Calculated properties

B2O3 (space group R-3c), sheet, 2 layers | r²SCAN+rVV10 | electron effective mass: 0.60 m_e
stishovite (SiO<sub>2</sub>) (space group P4<sub>2</sub>/mnm, no. 136) | HSE06@PBE | calculated VBM–CBM gap: 7.16 eV [experiment: optical gap 8.75 eV (single crystal, 290 K, optical absorption threshold)]